Simulation summary

Ag₂MnSbSe₄ [Pmn2₁] by GGA-PBEsol => cell length a 8.740 Å, b lattice parameter 6.991 Å, c lattice constant 6.758 Å
Sc₂AsO [R3̄m], substitutional silicon on the arsenic site, 1-in-7 replacement by HSE => N(E) within ~0.4 eV of EF 0.299 states/eV per atom
HfMoFe4 [F-43m], Zr substituting for Hf, 1 in 4 by MACE-MPA-0 (machine-learned potential) => ΔE_sub 0.30 eV
TaCo₂Al₅ (100) surface [I4/mmm], 5.8 Å thick by r2SCAN+rVV10 => N(E) within ~0.2 eV of EF 0.334 states/eV per atom, largest local magnetic moment (spin contribution) 1.356 Bohr magnetons
Fe₃Al (100) surface [I4/mmm], 10.0 Å thick by HSE => largest local magnetic moment (spin contribution) 3.176 Bohr magnetons
Pt2InGa3 [Pn-3m] by GGA-PBEsol => mixing energy relative to PtIn₂ and PtGa₂ in the Fm3̄m structure 45.52 meV/atom
LuCd₈S₉ [R3m], dopants far apart by HSE (remark: doubtful: it includes the strain energy of another functional's geometry) => E(pair) − E(isolated defects) 0.452 eV
Pd₂Cu₃Ga₈ [Cmmm] by r²SCAN => N(E) within ~0.4 eV of EF 0.289 states/eV per atom
SrMg₂AuGa [I4mm] by r²SCAN => N(E) within ~0.4 eV of EF 0.557 states/eV per atom
ZrPd₅In₄ [P4/mmm] by r²SCAN => cell length a 3.348 Å, c lattice constant 15.91 Å, crystallographic density Dx 10.08 g/cm3, mean NN distance 2.834 Å, minimum atomic pair distance r_min 2.810 Å
Nb₅S₂ (110) surface [I4/mmm], 11.8 Å thick by r²SCAN => N(E) within ~0.2 eV of EF 0.739 states/eV per atom
ordered AlP₀.₈Sb₀.₂ [Imm2] by r²SCAN => bulk modulus 82 GPa
WSTe, sheet by HSE => E_vac − E_CBM 3.64 eV
K₃HWOS₄ [Pmn2₁], substitutional vanadium on the tungsten site, 1-in-4 replacement by HSE => theoretical widest gap in the density of states around EF 2.313 eV, theoretical ε(lowest unoccupied) − ε(highest occupied) 0.973 eV, M_tot per cell 1 Bohr magnetons, largest local magnetic moment (spin contribution) 0.268 Bohr magnetons
TaMo (001) surface [Pmmm], 11.4 Å thick by r²SCAN => surface formation energy 2.76 J/m²
Y₆As₂Sb₃Bi [P1̄], neutral bismuth antisite on the antimony site (site 1 of 2), 36 atoms per supercell, pure elements as reference by GGA-PBEsol => defect formation enthalpy ΔHf 0.56 eV
Sr₂TiO₃F₂ (100) surface [P4/nmm], 5.6 Å thick by r²SCAN => E_vac − E_CBM 2.33 eV
CrIr [P4/mmm], (110) surface, 9.3 Å film by r²SCAN (remark: doubtful: the run may have ended in a false, metastable or unconverged electronic or spin state) => work function 4.91 eV
ordered Na₀.₅Li₀.₅VSe₁.₂₅S₀.₇₅ [Cm] by GGA-PBEsol => hole conductivity effective mass (directional harmonic mean) 1.171 m_e, arithmetic mean of the Voigt and Reuss shear moduli 49.77 GPa, VRH-averaged elastic modulus E 121.8 GPa, highest zone-center phonon frequency of the computed cell 422.2 cm-1, mixing energy relative to NaLiV₂S₄ and NaLiV₂Se₄ in the P3̄m1 structure 11.94 meV/atom, VRH Poisson's ratio 0.224
InAl5N6 [P3m1], neutral In vacancy, 48-atom cell by GGA-PBEsol => average outward breathing displacement of the defect's nearest neighbours 0.055 Å, maximum displacement of a host atom from its unrelaxed position 0.198 Å
Sr₂FeNbO₆ (010) surface [P2₁/c], 5.6 Å thick by HSE (remark: not the ground state) => VBM depth below vacuum 4.95 eV
AlPS₃Se [P1] by HSE => theoretical E_gap 3.08 eV
Bi₂OS₂ [C2/m], atomically thin sheet, 2L by HSE06+D3 => theoretical minimum vertical band gap 2.564 eV [experimental value: bulk Bi2OS2 (tetragonal layered, CeOBiS2 type, P4/nmm): band gap 0.99 eV (powder, diffuse reflectance)]
Ca₂GeS₄ (010) surface [Fddd], 12.1 Å thick by HSE => E_vac − E_CBM 3.48 eV